Calculated properties

As measured, unstrained PtTe (R-3m) has a band gap of 0 eV (a metal, no gap). LDA (VWN) gives PtTe (R-3m, no. 166) (-1.6% biaxial strain in the (0001) plane) a calculated band gap of 0.00 eV.
HSE12 gives ordered Mg2PdSn0.5Ge0.5 (P-6m2, no. 187) a calculated band gap of 0.00 eV.
In experiments on Sb2SeTe2 (alloy, R-3m), the band gap is 0.38 eV (4.2 K, infrared transmission). PBEsol+D3(BJ) predicts that Sb2SeTe2 (C2/m, no. 12) has a calculated band gap of 0.34 eV.
DFT (LDA) gives Al5N2P2As (R3m, no. 160) (-1% uniaxial strain along [1-100]) a calculated band gap of 0.00 eV.
rVV10 predicts that CoB2 (P63/mmc) has a calculated band gap of 0.00 eV.
Measurements on Cd0.5Ca0.5O (alloy, Fm-3m) find an optical gap of 2.83 eV. PBEsol0+SOC gives CaCdO2 (P3121, no. 152) a calculated band gap of 3.61 eV.
DD-RSH-CAM gives Sc2InAl3N6 (Pm, no. 6) a calculated band gap of 3.14 eV.
r2SCAN+SOC gives Ti2W (I4/mmm, no. 139) (+1.5% biaxial strain in the (001) plane) a calculated band gap of 0.00 eV.
HSE06+D3(BJ) predicts that zirconium ditelluride (R-3m, no. 166) (at 4.5 GPa) has a calculated band gap of 0.00 eV.
WC predicts that ordered InP0.2As0.8 (I-4m2, no. 119) has a calculated band gap of 0.00 eV.
vdW-DF predicts that Y2PdSn (Amm2, no. 38) (on the lattice of Y2PdGe) has a calculated band gap of 0.00 eV.
In experiments on Cu2CdGeS4 (Pmn21), the band gap is 2.05 eV (orthorhombic wurtzite-like, quoted from earlier experiment). hybrid DFT (HSE06) gives wurtzite-stannite copper cadmium germanium sulfide (Pmn21, no. 31) a calculated band gap of 1.72 eV.